Simulation summary

crystal  symmetry  system  functional  remark  result  expt.
orthorhombic ThCrS3  #62  (001) surface, 11.7 Å thick layer  SevenNet-0 (machine-learned potential)  not the ground state  surface energy 0.57 J/m²  -
monoclinic TaS5  #11  two-dimensional (2D) nanosheet, 2-layer slab  r2SCAN+D3(BJ)  doubtful  work function 4.91 eV  -
orthorhombic Cs2RbMnO4  #44  -  DFT (PBEsol)  -  formation energy -1.72 eV per atom  -
OsO2Cl2  I4/mmm  sheet, 1 layer  r2SCAN+D3(BJ)-ATM  -  work function 7.03 eV  -
orthorhombic Ta2ReMn  #51  -  r2SCAN meta-GGA  -  volume 15.2 Å³ per atom  -
cubic CuSn2  #225  (111) surface, 18.5 Å thick layer  DFT (PBEsol)  -  density of states within about 0.2 eV of the Fermi level 0.427 states/eV per atom  -
TaW5Mo4  P4/mmm  neutral Mo-on-W antisite (site 3 of 3), 40-atom cell, from the pure elements  r2SCAN meta-GGA  -  formation energy 0.03 eV  -
cubic AmP  #225  (110) surface, 8.0 Å thick layer  DFT (PBEsol)  -  mean distance to the nearest neighbour 2.730 Å; distance between the film's outermost nuclei 5.865 Å; shortest distance between two atoms 2.718 Å  -
orthorhombic RuCuO4  #30  neutral copper-on-ruthenium antisite (CuRu), 24-atom cell, μi = μi(pure element)  AM05  doubtful: it includes the strain energy of another functional's geometry  formation energy 3.59 eV  -
monoclinic Al2BP3  #8  neutral vacant boron site (VB) (site 2 of 2), 72-site supercell  DFT-LDA  doubtful  net spin moment of the cell 1.084 μB  -
monoclinic SnZrGe2O7  #5  neutral vacant oxygen site (VO) (site 3 of 4), 33-atom cell, μi = μi(pure element)  DFT (PBEsol)  -  formation energy 3.69 eV  -
monoclinic InGaAlSb3  #6  neutral indium-on-gallium antisite (InGa) (site 1 of 2), 48-atom cell, μi = μi(pure element)  SevenNet-l3i5+D3(BJ) (machine-learned potential)  -  formation energy 0.06 eV  -
hexagonal LiBaP  #194  -  HSE06 hybrid DFT  -  lattice constant a 4.497 Å; lattice constant c 8.685 Å; density 3.825 g/cm³; mean distance to the nearest neighbour 2.859 Å; shortest distance between two atoms 2.597 Å  a = 4.5, c = 8.605 Å (diffraction cell quoted from ICSD 416890)
tetragonal MgScNO  #123  neutral vacant oxygen site (VO), 32-site supercell  HSE06 hybrid DFT  -  theoretical gap between filled and empty levels 0.909 eV  -
rhombohedral CaRhSb2  #160  (11-20) surface, 6.4 Å thick layer  DFT (PBEsol)  -  density of states within about 0.2 eV of the Fermi level 0.530 states/eV per atom  -
tetragonal Cs2AuMnBr6  #139  (100) surface, 11.6 Å thick layer  HSE06 hybrid DFT  -  surface energy 0.08 J/m²  -
tetragonal WRh2Al  #123  -  r2SCAN+D3(BJ)-ATM  -  volume 13.8 Å³ per atom  -
tetragonal RuIr8  #139  -  SevenNet-0 (machine-learned potential)  without LO-TO splitting  highest zone-center phonon 153 cm⁻¹  -
FeSeO3F  P21/c  N substituting for O (site 1 of 3), 1 in 24  LDA+U  not the ground state  net spin moment of the cell 39 μB; largest spin moment on one atom 4.152 μB  -
monoclinic ordered Sr0.75Ca0.25HfO3  #6  hydrogen-on-oxygen substitution (HO) (site 2 of 8), substituted fraction x = 1/24  r2SCAN meta-GGA  -  lattice constant a 5.729 Å; lattice constant b 8.127 Å; lattice constant c 5.780 Å; mean distance from the doped site to its 2 nearest neighbours 2.159 Å; change in volume per atom 0.223 %  -
rhombohedral PtSSe  #166  two-dimensional (2D) nanosheet, 1L  MS1  doubtful  electron affinity 3.88 eV  -
2H-WTe2  #194  lead-on-tungsten substitution (PbW), substituted fraction x = 1/8  DFT-LDA  doubtful  net spin moment of the cell 0.366 μB; largest spin moment on one atom 0.070 μB  -
tetragonal Sc3AuAl2  #123  (110) surface, 12.0 Å thick layer  r2SCAN meta-GGA  -  density of states within about 0.2 eV of the Fermi level 0.730 states/eV per atom  -
Ir2Sc2O7  Fd-3m  Bi at the Ir position, substituted fraction x = 1/8  HSE06 hybrid DFT  -  substitution energy -0.64 eV  -
YbNiC2  Amm2  neutral Yb vacancy, 32-atom cell  DFT (PBEsol)  -  mean outward shift of the defect site's first shell of neighbours 0.013 Å; largest shift of a host atom 0.053 Å  -
orthorhombic ordered Mg0.5Cd0.5Te  #25  bismuth-on-tellurium substitution (BiTe) (site 6 of 6), 8.33% Bi doping  HSE06 hybrid DFT  -  theoretical gap between filled and empty levels 0.000 eV  -
Ag6GaAl  P4/mmm  -  DFT (PBEsol)  -  density of states within about 0.4 eV of the Fermi level 0.290 states/eV per atom  -
hexagonal Ta2PtAl3  #194  -  PET-OMat-S (machine-learned potential)  -  lowest optical phonon at the zone centre (negative if imaginary) 63.82 cm⁻¹  -
HfPt2Se3Te3  Cm  -  r2SCAN meta-GGA  doubtful: it includes the strain energy of another functional's geometry  formation energy -0.71 eV per atom  -
hexagonal Ni3C  #182  -  HSE06 hybrid DFT  doubtful: it includes the strain energy of another functional's geometry  formation energy 0.13 eV per atom  Ni3C (R-3c): formation enthalpy = 38 kJ/mol (298 K)
monoclinic ordered Ge0.75Si0.25  #11  neutral germanium-on-silicon antisite (GeSi), 32-site supercell  HSEsol  -  theoretical widest gap near the Fermi level 0.557 eV; theoretical gap between filled and empty levels 0.557 eV  -
omega-phase Ti  -  aluminum at a substitutional site (AlTi) (14-fold site), substituted fraction x = 1/36  SOGGA11  -  density of states within about 0.4 eV of the Fermi level 1.139 states/eV per atom  -